DFT results

LiCAF (LiCaAlF₆) in P312
functional: GLLB-SC
calculated direct gap Eg,dir: 13.88 eV
measured: LiCaAlF6 (P-31c): optical gap = 11.07 eV (VUV absorption edge at 112 nm)

zinc blende gallium nitride (110) surface in F-43m, 6.4 Å film
functional: BLYP
EA: 4.15 eV
measured: GaN (P63mc): electron affinity = 4.1 eV (n-type)

indium aluminum oxide InAlO₃ in R32, Ge_In center, 1 in 8
functional: PBEsol
energy of substitution: 1.35 eV

Ca2MgCdSi4O12 in C2
functional: LDA
average volume per atom: 11.2 Å³/atom